Compound, Space group, measured, Method, Mean electron effective mass [m_e]
ordered Ge0.5Si0.5O2, P21, -, RPBE+D3, 0.63
In2GeSiO7, Cm, -, revPBE, 0.31
ScAlO3, R3m, -, r2SCAN meta-GGA, 1.57
wurtzite zinc sulfide, P63mc, electron mass = 0.28 m_e (experimental value quoted from Madelung's 1992 compilation), DFT (PBE), 0.17